Compound	Symmetry	Case	Theory	Remark	Magnetization M [μB per atom]	experiment
Ti2W3O12	Pbcn	on the lattice of In2W3O12	PBEsol	-	0.12	-
CoPt4Zn	P4/mmm, #123	-	SCAN+rVV10	-	0.46	-
NiMoO3	R-3, #148	-	LDA+U	doubtful	0.20	-
Au4MnTe4	I-42m, #121	-	PBEsol+SOC	-	0.44	-
Ba2MnReO6	Fm-3m	-	PBE+U	-	0.40	saturation moment per atom 0.391 μB
VMn3Se6	R-3	-0.8% biaxial strain in the (0001) plane	r2SCAN	-	1.40	-
RaMnWO6	P312, #149	at a pressure of 6 GPa	BEEF-vdW	-	0.33	-
Nb2Co	P-3m1, #164	-	SCAN+rVV10	-	0.49	-
HgMn3Se3Te	P3m1, #156	-	PBEsol	not the ground state	1.86	-
MnGa2	I4/mmm, #139	-	PBEsol	-	0.32	-
NbCo4B2	Cmmm, #65	ferromagnetically ordered	HSE06	-	0.90	-
NbCo2Cu	I4/mmm, #139	using the MoCo2Cu cell parameters	optB86b-vdW	-	0.00	-
MnNi2	P2_1/m, #11	-	r2SCAN	doubtful: the cell isn't fully relaxed	0.04	-
V4O9	Pnma, #62	-	TM	-	0.15	-
MnBiNO	P4/nmm	at 12 GPa	rSCAN	-	0.79	-
Fe6AlGe	P-6m2, #187	ferromagnetic (0001) planes stacked antiferromagnetically	optPBE-vdW	-	0.02	-
manganese aluminum boride MAB phase	-	+2.4% (001) biaxial strain, out-of-plane dimension fixed	HSE06	doubtful: the cell isn't fully relaxed	0.20	-
LiTiZr2O6	I4/m, #87	using the LiTiPb2O6 cell parameters	PBEsol	-	0.01	-
IrPt4Ni3	I4/mmm	-	HSE06	-	0.52	-
MnSTe	P-6m2, #187	-	PBEsol	not the ground state	1.00	-
FePd4Zn	P4/mmm, #123	+1.2% shear deformation between [110] and [001]	r2SCAN	not the ground state	0.00	-
MnF6	R-3, #148	-	PBEsol+SOC	-	0.14	-
HfCo3B2	P6/mmm, #191	using the VCo3B2 cell parameters	HSE06	-	0.23	-
SnVF5	Immm	spins alternating (001) planes	PBEsol	-	0.00	-